Calculated properties

When Zr<sub>3</sub>Rh<sub>2</sub>Ga<sub>4</sub> [#174] is calculated with rVV10, the density of states within about 0.2 eV of the Fermi level is 0.372 states/eV per atom.
When TiTaCo3Ir [R3m] is calculated with LDA, the net magnetic moment is 0.00 μB per atom.
When InSbTe3 [P3m1] is calculated with rVV10, the formation energy is -0.17 eV per atom.
We ran HSE06 on FeSn<sub>2</sub> [#70] and found that its volume is 20.3 Å³ per atom. When FeSn2 (I4/mcm) is measured, the volume is 18.92 Å³/atom (295 K, diffraction).
When RhPtNiGa [#216] ((110)-plane biaxial strain: +1.5%) is calculated with r2SCAN, the volume is 13.6 Å³ per atom.
We ran PBEsol+D3 on CsSn2Br5 [I4/mcm] (+3% uniaxial strain along [110]) and found that its mean electron effective mass is 0.40 electron masses.
We ran r2SCAN+D3(BJ)+SOC on NbPdSi [Pnma] (+2% uniaxial strain along [100]) and found that its density of states within about 0.4 eV of the Fermi level is 0.512 states/eV per atom, its energy relative to the unstrained cell is 3.608 meV/atom and its uniaxial stress, positive in tension is 3.876 GPa.
When C<sub>6</sub>H<sub>5</sub>BrN<sub>2</sub> [#2] is calculated with r2SCAN+D3(BJ) (remark: doubtful), the mean electron effective mass is 6.82 electron masses.
We ran PBEsol+DMFT on CoNi2Ga [P4/mmm] and found that its largest lasting moment of a d shell in the paramagnet is 0.871 μB, its largest instantaneous moment of a d shell is 1.569 μB and its mass enhancement of the quasiparticles is 2.211.
When Cs2GeClBr3 [Immm] (-1% biaxial strain in the (001) plane) is calculated with r2SCAN, the mean electron effective mass is 0.18 electron masses.
We ran LDA on C<sub>6</sub>H<sub>8</sub>O<sub>5</sub> [#13] and found that its computed smallest direct gap is 3.058 eV.
We ran optPBE-vdW on NaLaTl<sub>2</sub>I<sub>6</sub> [#146] and found that its computed band gap is 2.80 eV.
When beta-CuCNS [#160] (uniaxial [11-20] strain of +0.8%) is calculated with PBEsol, the computed band gap is 2.11 eV. Experiment gives unstrained CuCNS (beta, hexagonal (rhombohedral), R3m) a band gap of 3.6 eV (powder, UV-visible absorption).
We ran BEEF-vdW on Ga<sub>3</sub>AlBP<sub>5</sub> [#160] and found that its computed band gap is 0.74 eV.
When H<sub>2</sub>Ca<sub>2</sub>O<sub>3</sub> [#164] (uniaxial [11-20] strain of +1.6%) is calculated with ωB97X, the computed smallest direct gap is 10.30 eV and the median energy of the optical transitions is 16.89 eV.
When B2 CoGa (under 15 GPa pressure) is calculated with HSE06, the computed band gap is 0.00 eV.
We ran r2SCAN+SOC on MoNb2Si3Ge3 [C2] and found that its volume is 15.0 Å³ per atom.
We ran r2SCAN on GeSiO3 [P2/c] and found that its lowest optical phonon at the zone centre (negative if imaginary) is 38.94 cm⁻¹.
We ran r2SCAN+D3(BJ) on HfVS4 [C2/m] and found that its density is 4.974 g/cm³, its mean distance to the nearest neighbour is 2.420 Å, its lattice constant a is 12.98 Å, its lattice constant b is 3.457 Å, its lattice constant c is 5.985 Å and its β of the conventional cell is 117.2 °.
When Ta<sub>2</sub>O<sub>5</sub> [#12] is calculated with PET-OMAD-S (machine-learned potential), the volume is 18.1 Å³ per atom. When Ta2O5 (Pmmm) is measured, the volume is 12.73 Å³/atom (diffraction).
We ran MACE-MPA-0 (machine-learned potential) on MoNi<sub>3</sub> [#194] (remark: without LO-TO splitting) and found that its highest zone-center phonon frequency is 212 cm⁻¹.
We ran v2-sregTM on ordered MnSi<sub>0.5</sub>Ge<sub>0.5</sub> [#4] and found that its density of states within about 0.2 eV of the Fermi level is 0.487 states/eV per atom, its spin polarisation near the Fermi level is -75.53 % and its largest spin moment on one atom is 1.149 μB.
When Pt<sub>2</sub>Ge<sub>3</sub> [#194] is calculated with LDA, the density of states within about 0.2 eV of the Fermi level is 0.375 states/eV per atom.
We ran r2SCAN+rVV10 on Pt<sub>4</sub>Ag<sub>3</sub>Sn [#139] ((110)-plane biaxial strain: +2.4%) and found that its volume is 16.7 Å³ per atom.